{"formula": "GeSb₂S₂Te₂", "sg": "Pmm2", "xc": "PET-OMat-S (machine-learned potential)", "cell volume per atom [Å³/atom]": 30.0}
{"formula": "Hf₆CrSn₂", "sg": "P6̄2m", "case": "(101̄0) plane strained biaxially by +3.6%", "xc": "r2SCAN+rVV10", "cell volume per atom [Å³/atom]": 21.4}
{"formula": "ZrNbC", "sg": "P3̄m1", "xc": "GGA-PBEsol", "cell volume per atom [Å³/atom]": 15.1}
{"formula": "CeFeSi₂", "sg": "Cmcm", "xc": "HSE", "cell volume per atom [Å³/atom]": 16.3}
{"formula": "SrPtAl₂", "sg": "P2₁/m", "xc": "PET-OMat-S (machine-learned potential)", "cell volume per atom [Å³/atom]": 22.3}
{"formula": "thortveitite-type scandium digermanate", "xc": "HSE", "cell volume per atom [Å³/atom]": 12.5}
{"formula": "SrMnCl4", "sg": "P2/m", "xc": "rev-vdW-DF2", "cell volume per atom [Å³/atom]": 26.7}
{"formula": "A15 Ta₃Au", "case": "(111) plane strained biaxially by -2%", "lab value": "unstrained Ta3Au (Pm-3n): volume 17.78 Å³/atom (diffraction)", "xc": "r²SCAN", "cell volume per atom [Å³/atom]": 17.5}
{"formula": "C₁₇H₁₅NO₄", "sg": "P1", "case": "(001) plane strained biaxially by +2%", "lab value": "unstrained C17H15NO4 (P1): volume 10.02 Å³/atom (293 K, diffraction)", "xc": "r2SCAN+D3(BJ)", "cell volume per atom [Å³/atom]": 9.4}
{"formula": "NbCo₄B₂", "sg": "Cmmm", "case": "ferromagnetic", "xc": "GGA-PBEsol", "cell volume per atom [Å³/atom]": 9.6}
{"formula": "silicon(IV) selenide", "sg": "P3̄m1", "case": "(0001) plane strained biaxially by +2.25%", "lab value": "unstrained SiSe2 (Ibam): volume 28.28 Å³/atom (diffraction)", "xc": "HSE06+D3", "cell volume per atom [Å³/atom]": 22.3}
{"formula": "Cd₂Zn₂SeTe₃", "sg": "Fmm2", "case": "ordered Fmm2 structure", "xc": "PET-OMat-S+D3(BJ) (machine-learned potential)", "cell volume per atom [Å³/atom]": 29.8}
{"formula": "GeSiO4", "sg": "Fdd2", "case": "+3% uniaxial strain along [001]", "xc": "GGA-PBEsol", "cell volume per atom [Å³/atom]": 15.2}
{"formula": "KSmO₂", "sg": "R3̄m", "xc": "MACE-MPA-0 (machine-learned potential)", "cell volume per atom [Å³/atom]": 17.7}
{"formula": "Nb₅WCr₄", "sg": "P4/mmm", "xc": "PET-OMat-S (machine-learned potential)", "cell volume per atom [Å³/atom]": 15.4}
{"formula": "CdHg₃Zn₄S₈", "sg": "P3m1", "xc": "SevenNet-0 (machine-learned potential)", "cell volume per atom [Å³/atom]": 23.4}
{"formula": "HgFeC₄N₄S₄", "sg": "I4̄", "xc": "GGA-PBEsol", "cell volume per atom [Å³/atom]": 20.4}
{"formula": "MnCu₅P", "sg": "P4/mmm", "xc": "GGA-PBEsol", "cell volume per atom [Å³/atom]": 12.6}
{"formula": "Fe3Co3Pd2", "sg": "Fmmm", "xc": "r²SCAN", "remark": "doubtful: it relaxed to a cell whose proportions differ from the given one's by over 8%", "cell volume per atom [Å³/atom]": 12.6}
{"formula": "KAgZn₂F₆", "sg": "P4/mmm", "xc": "r²SCAN", "cell volume per atom [Å³/atom]": 13.0}
{"formula": "VCrB₂", "sg": "Amm2", "case": "(001) plane strained biaxially by +0.75%", "xc": "GGA-PBEsol", "cell volume per atom [Å³/atom]": 8.6}
{"formula": "FeNiP", "sg": "P6̄2m", "xc": "WC", "cell volume per atom [Å³/atom]": 10.7}
{"formula": "IrNi₅", "sg": "P6̄2m", "case": "at a pressure of 16 GPa", "xc": "r²SCAN", "remark": "doubtful", "cell volume per atom [Å³/atom]": 10.6}
{"formula": "Co₃NP", "sg": "Cmcm", "xc": "MACE-MPA-0 (machine-learned potential)", "cell volume per atom [Å³/atom]": 9.5}
{"formula": "FeNi₂Ga", "sg": "P4/mmm", "case": "at a pressure of 7.5 GPa", "xc": "r²SCAN", "remark": "doubtful", "cell volume per atom [Å³/atom]": 11.2}
{"formula": "SrCaMg₂Cu₄", "sg": "P4/mmm", "case": "uniaxial strain ε = -2% along [100]", "xc": "GGA-PBEsol", "cell volume per atom [Å³/atom]": 19.2}
{"formula": "Ta5WNb6", "sg": "Immm", "xc": "SevenNet-l3i5 (machine-learned potential)", "cell volume per atom [Å³/atom]": 18.2}
{"formula": "BaCaAg₂As₂", "sg": "P3̄m1", "case": "uniaxial strain ε = -0.75% along [112̄0]", "xc": "HSE", "cell volume per atom [Å³/atom]": 24.9}
{"formula": "SrTa₂Nb₂O₁₁", "sg": "Cm", "xc": "PET-MAD-S 1.6 (machine-learned potential)", "cell volume per atom [Å³/atom]": 15.5}
{"formula": "La₄RhAg₂In", "sg": "R3̄m", "xc": "MACE-MPA-0 (machine-learned potential)", "cell volume per atom [Å³/atom]": 27.3}
{"formula": "Cd₆BeS₃Te₄", "sg": "R3m", "xc": "HSE", "cell volume per atom [Å³/atom]": 29.0}
{"formula": "GaInCr₂O₈", "sg": "P3̄m1", "xc": "GGA-PBEsol", "cell volume per atom [Å³/atom]": 14.7}